Formula; Symmetry; Case; Functional; Remark; Result; experiment
orthorhombic Au₅Ag; Cmmm; (010) face, slab thickness = 12.4 Å; PET-MAD-S 1.6 (machine-learned potential); -; γ_surf 1.02 J/m^2; -
hexagonal Co₂Pd; P-62m; neutral V_Co (next to 6 Co and 6 Pd), Pd-rich limit, 36-atom supercell; DFT (PBEsol); -; formation energy E_f 1.97 eV; -
monoclinic Sr₆LiMgIn₄; C2/m; -; MACE-MPA-0 (machine-learned potential); -; E_f -0.31 eV atom⁻¹; -
monoclinic ordered Hf₀.₅Zr₀.₅AsS; C2; Ge_As, on 1 of 10 sublattice sites; r2SCAN meta-GGA; -; substitution energy E_sub 1.12 eV; -
M-type LuTaO₄; C2/c; Zn_Ta, on 1 of 4 sublattice sites; HSE12s; -; "calculated largest energy gap near the Fermi level 2.690 eV; calculated gap between the highest occupied and lowest unoccupied levels 0.749 eV; total magnetic moment per cell 3 μB; largest local magnetic moment (spin contribution) 0.863 μB"; -
BaRuO3; P63mc; -; DFT-LDA; -; mean density of states in a window of roughly ±0.4 eV centred on EF 0.590 states/eV per atom; -
hexagonal CrAl₃; P6₃/mmc; (0001) face, slab thickness = 6.8 Å; PBEsol+SOC; -; γ_surf 1.20 J/m^2; -
WSTe; -; sheet; r2SCAN-L; -; electron affinity 3.68 eV; -
VMnRuZn; F-43m; -; r2SCAN meta-GGA; doubtful; "mean density of states in a window of roughly ±0.2 eV centred on EF 0.650 states/eV per atom; average band velocity magnitude at EF 2.944 10⁵ m/s; spin polarization around the Fermi energy -48.34 %; largest local magnetic moment (spin contribution) 3.342 μB"; -
HfPt₃Se₈; -; Fe_Pt (site 2 of 2) in a sheet, on 1 of 9 sublattice sites; HISS; doubtful: the moment doesn't fit the electron count, so bands are partly filled on this k-mesh; "calculated largest energy gap near the Fermi level 1.336 eV; calculated gap between the highest occupied and lowest unoccupied levels 0.000 eV; total magnetic moment per cell 1.414 μB; largest local magnetic moment (spin contribution) 1.348 μB"; -
monoclinic Ba₂Cu₂Cd₂S₅; C2/m; Ag_Cu, on 1 of 6 sublattice sites; HSE06 hybrid DFT; -; "calculated largest energy gap near the Fermi level 2.111 eV; calculated gap between the highest occupied and lowest unoccupied levels 2.111 eV"; undoped Ba2Cu2Cd2S5 (C2/m): band gap = 2.21 eV (UV-vis diffuse reflectance)
orthorhombic ordered Zr₀.₅Ti₀.₅GeO₄; Cmm2; B_Ge (site 1 of 2), on 1 of 4 sublattice sites; DFT (PBEsol); doubtful; "total magnetic moment per cell 0.342 μB; largest local magnetic moment (spin contribution) 0.079 μB"; -
monoclinic ordered Cu₃VS₂Te₁.₅Se₀.₅; Cm; -; SCAN0; doubtful: it includes the strain energy of another functional's geometry; mixing energy relative to Cu₃VS₂Te₂ and Cu₃VS₂Se₂ in the Cmm2 structure 0.023 meV atom⁻¹; -
tetragonal NaMg₂InSe₄; I-42m; (100) face, slab thickness = 6.2 Å; BEEF-vdW; doubtful: it includes the strain energy of another functional's geometry; γ_surf 0.59 J/m^2; -
trigonal Y₂CI₂; P-3m1; 2D sheet, 2L; optB88-vdW; -; calculated lowest direct bandgap 0.865 eV; -
LaB2C; R-3m; neutral C-on-B antisite, 48-atom cell; HSE06 hybrid DFT; -; mean density of states in a window of roughly ±0.4 eV centred on EF 0.217 states/eV per atom; -
Hf₂SnS₅Se; -; 2D sheet; DFT-LDA; -; electron affinity 5.74 eV; -
monoclinic ordered Ba₁.₅Sr₀.₅CuAsO; Pm; -; HSE06 hybrid DFT; -; cell volume per atom 23.9 Å3/atom; -
cubic CaMgYZn; F-43m; Al_Zn, on 1 of 8 sublattice sites; r2SCAN meta-GGA; -; mean density of states in a window of roughly ±0.4 eV centred on EF 0.639 states/eV per atom; -
tetragonal ScRuRh₂B; P4/mmm; -; BEEF-vdW; -; mean density of states in a window of roughly ±0.4 eV centred on EF 0.638 states/eV per atom; -
trigonal HfNbCSn; P-3m1; neutral V_C (next to 6 Hf), 32-atom simulation cell; HSE06 hybrid DFT; -; mean density of states in a window of roughly ±0.4 eV centred on EF 0.358 states/eV per atom; -
monoclinic Ag₄Cu₃; C2/m; (001) face, slab thickness = 15.1 Å; r2SCAN meta-GGA; -; γ_surf 1.06 J/m^2; -
hexagonal FrZnAs; P-6m2; -; PET-MAD-S 1.6 (machine-learned potential); -; compression modulus 35 GPa; -
PbGe4SeSTe3; Cm; -; PET-OMAD-S (machine-learned potential); -; E_f -0.20 eV atom⁻¹; -